{"formula": "FeSi-type OsSi", "sg": "P213", "xc": "AFQMC on the volume (against r²SCAN)", "auxiliary-field quantum Monte Carlo correction to the volume [%]": 0.4}
{"formula": "Cs4BaCl6", "sg": "R-3c", "case": "(11-20) surface", "xc": "r²SCAN+rVV10", "ionisation energy [eV]": 6.36}
{"formula": "tetragonal DyAg₁₆Ga₈Al₇Te₃₂", "sg": "I4̄", "xc": "r²SCAN+rVV10", "average volume per atom [Å³ per atom]": 30.6}
{"formula": "monoclinic Ba₄Y₂O₇", "sg": "P2₁/c", "xc": "HSE", "theoretical Eg (direct) [eV]": 4.54, "theoretical electronic band gap Eg with SOC included [eV]": 4.53}
{"formula": "monoclinic Fe₂(SO₄)₃", "xc": "r²SCAN+U", "average volume per atom [Å³ per atom]": 12.3, "lab value": "volume = 12.11 Å³/atom (diffraction)"}
{"formula": "trigonal KNiIO₆", "sg": "P312", "xc": "r²SCAN+U", "average volume per atom [Å³ per atom]": 14.3}
{"formula": "rhombohedral Cd₂Al₂S₅", "sg": "R3m", "xc": "r²SCAN+rVV10", "net magnetization [Bohr magnetons per atom]": 0.00}
{"formula": "orthorhombic Sc₃SbS", "sg": "Pnma", "xc": "r²SCAN+rVV10", "remark": "the magnetic order is undecided", "net magnetization [Bohr magnetons per atom]": 0.10}
{"formula": "triclinic Mg₃CoCr₈F₄₈", "sg": "P1̄", "xc": "r²SCAN+rVV10", "average volume per atom [Å³ per atom]": 11.7}
{"formula": "L12 Ni₃Ge", "sg": "Pm3̄m", "case": "(221) surface plane, no spin", "xc": "GGA-PBEsol", "E_surf [J/m^2]": 2.22}
{"formula": "rhombohedral Bi₆SbO₁₂", "sg": "R3̄", "xc": "r²SCAN", "net magnetization [Bohr magnetons per atom]": 0.00}
{"formula": "MgCdGe2P4", "sg": "I-4", "case": "Fe on Ge's site", "xc": "r²SCAN, against HSE06's band edges", "donor level below the CBM [eV]": 1.74, "acceptor level above the VBM [eV]": 0.55, "deepest defect transition level, from the nearer of the VBM and CBM [eV]": 0.59}
{"formula": "orthorhombic BaGe₂O₅", "sg": "Cmce", "xc": "HSE", "theoretical Eg (direct) [eV]": 3.91}
{"formula": "orthorhombic Bi₁₁In₂₀SbSe₄₈", "sg": "F222", "xc": "HSEsol", "theoretical Eg [eV]": 1.75}
{"formula": "HgZn2SeS2", "sg": "Cmc21", "xc": "r²SCAN+rVV10", "mass density [g/cm3]": 5.92, "energy relative to competing phases [meV atom⁻¹]": 47, "cohesive energy per atom [eV/atom]": 2.83}
{"formula": "monoclinic AgSn₂Sb₃", "sg": "Cc", "case": "H at an interstitial site", "xc": "r²SCAN+rVV10", "binding energy Eb of one inserted H atom [eV]": -0.86, "volume occupied by a single inserted H atom [Å^3]": 15.9, "M_tot(host cell + one H atom) − M_tot(host cell) [Bohr magnetons]": 0.00}